How well do first-principles methods describe UOCl2 (Pbam)?

Volume. Experiment gives 22.60 Å³/atom (diffraction). Calculations give 23.08 Å³/atom with r²SCAN+U.

Formation energy. Measurements give -261.7 kcal/mol, or -2.837 eV/atom (formation enthalpy, 298 K), -1069.3 kJ/mol, or -2.7706 eV/atom (formation enthalpy, 298.15 K, solution calorimetry) and -260 kcal/mol, or -2.819 eV/atom (formation enthalpy, 298 K). Calculations give -2.74 eV/atom with r²SCAN+U.